{"formula": "β-Si₃N₄", "case": "uniaxial strain ∥ [112̄0]: -0.75%", "xc": "GFN1-xTB (tight binding)", "volume [A^3/atom]": 11.3, "observed": "unstrained Si3N4 (P63/m): volume 10.42 Å³/atom (diffraction)"}
{"formula": "TaAl₅", "sg": "P4/mmm", "xc": "rMS-RPBEl", "volume [A^3/atom]": 16.5}
{"formula": "GaAlPSb", "sg": "Pmc21", "xc": "DFT-LDA", "volume [A^3/atom]": 23.7}
{"formula": "ZrTa₃Si₄Te₄", "sg": "I4mm", "xc": "r2SCAN+D3(BJ)", "volume [A^3/atom]": 21.2}
{"formula": "NbMn4Cd", "sg": "F-43m", "xc": "DFT (PBEsol)", "volume [A^3/atom]": 12.8}
{"formula": "Lu₃CuO₆", "sg": "P1̄", "case": "uniaxial strain ∥ [100]: +2%", "xc": "HSE06 hybrid DFT", "volume [A^3/atom]": 12.4}
{"formula": "Ag₂O₃", "sg": "Fdd2", "xc": "HSE06 hybrid DFT", "volume [A^3/atom]": 12.7, "observed": "volume 12.36 Å³/atom (diffraction)"}
{"formula": "AlZn₃", "sg": "R3̄m", "case": "(0001) biaxial strain, ε = +1.5%", "xc": "r2SCAN meta-GGA", "volume [A^3/atom]": 15.1}
{"formula": "CuSiAsS", "sg": "R3m", "xc": "DFT-LDA", "volume [A^3/atom]": 18.2}
{"formula": "LaSeF", "sg": "Cmcm", "xc": "PET-MAD-S 1.6 (machine-learned potential)", "volume [A^3/atom]": 26.8}
{"formula": "Mo2B3", "sg": "Imm2", "xc": "AM05", "volume [A^3/atom]": 9.5}
{"formula": "Sc₂Se₃", "sg": "Immm", "case": "uniaxial strain ∥ [010]: +0.5%", "xc": "r2SCAN meta-GGA", "volume [A^3/atom]": 24.7}
{"formula": "Al₅P₃Sb₂", "sg": "R3m", "xc": "PBEsol0", "volume [A^3/atom]": 23.4}
{"formula": "ScHfSn", "sg": "P4/nmm", "xc": "HSEsol+SOC", "volume [A^3/atom]": 22.7}
{"formula": "Pb₅SSeTe₃", "sg": "R3m", "xc": "BEEF-vdW", "volume [A^3/atom]": 44.0}
{"formula": "TiV₅C₄N₂", "sg": "C2", "xc": "HSE03", "volume [A^3/atom]": 8.8}
{"formula": "K₂PF₅", "sg": "I4mm", "xc": "DFT-LDA", "volume [A^3/atom]": 14.8}
{"formula": "wurtzite SiGe", "sg": "P6₃mc", "xc": "GFN1-xTB (tight binding)", "volume [A^3/atom]": 23.2}
{"formula": "MgYCu2", "sg": "Fm-3m", "xc": "DFT-LDA", "volume [A^3/atom]": 16.9}
{"formula": "AgGaSi₅", "sg": "P4/mmm", "xc": "DFT (PBEsol)", "volume [A^3/atom]": 16.4}
{"formula": "La₂PdCuGe₂", "sg": "P6̄m2", "case": "uniaxial strain ∥ [11̄00]: +2.4%", "xc": "r2SCAN meta-GGA", "volume [A^3/atom]": 22.9}
{"formula": "Sc2CuSn", "sg": "F-43m", "xc": "r2SCAN meta-GGA", "volume [A^3/atom]": 19.9}
{"formula": "K₃SbTe₃", "sg": "R3m", "xc": "DFT-LDA", "volume [A^3/atom]": 35.1, "observed": "K3SbTe3 (P213): volume 40.09 Å³/atom (diffraction)"}
{"formula": "Ba₃SrMg₂S₆", "sg": "Cm", "xc": "r2SCAN meta-GGA", "volume [A^3/atom]": 27.5}
{"formula": "ZrGeO4", "sg": "I41/a", "case": "+1.5% biaxial strain in the (001) plane", "xc": "DFT (PBEsol)", "volume [A^3/atom]": 10.6, "observed": "unstrained ZrGeO4 (I41/a): volume 10.41 Å³/atom (diffraction)"}
{"formula": "V4NbSi4", "sg": "I4/m", "xc": "DFT (PBEsol)", "volume [A^3/atom]": 13.9}
{"formula": "Sc₃InGa₂N₆", "sg": "P3m1", "xc": "r2SCAN+SOC", "volume [A^3/atom]": 10.9}
{"formula": "Cs₂NaTaTe₄", "sg": "I4̄2m", "xc": "SCAN", "volume [A^3/atom]": 41.9}
{"formula": "Sn₂GeSi", "sg": "Fmm2", "case": "(100) biaxial strain, ε = -0.5%", "xc": "PET-MAD-S 1.6 (machine-learned potential)", "volume [A^3/atom]": 29.3}
{"formula": "Sn₃STe₅", "sg": "R3", "xc": "HSE06+D3(BJ)", "remark": "doubtful: it relaxed to a cell whose proportions differ from the given one's by over 8%", "volume [A^3/atom]": 28.0}
{"formula": "Li₂CaGeSe₂S₂", "sg": "Fmm2", "xc": "DFT (PBEsol)", "volume [A^3/atom]": 20.5}
{"formula": "OsTlOCl₄", "sg": "C2/m", "xc": "DFT-LDA", "volume [A^3/atom]": 20.2}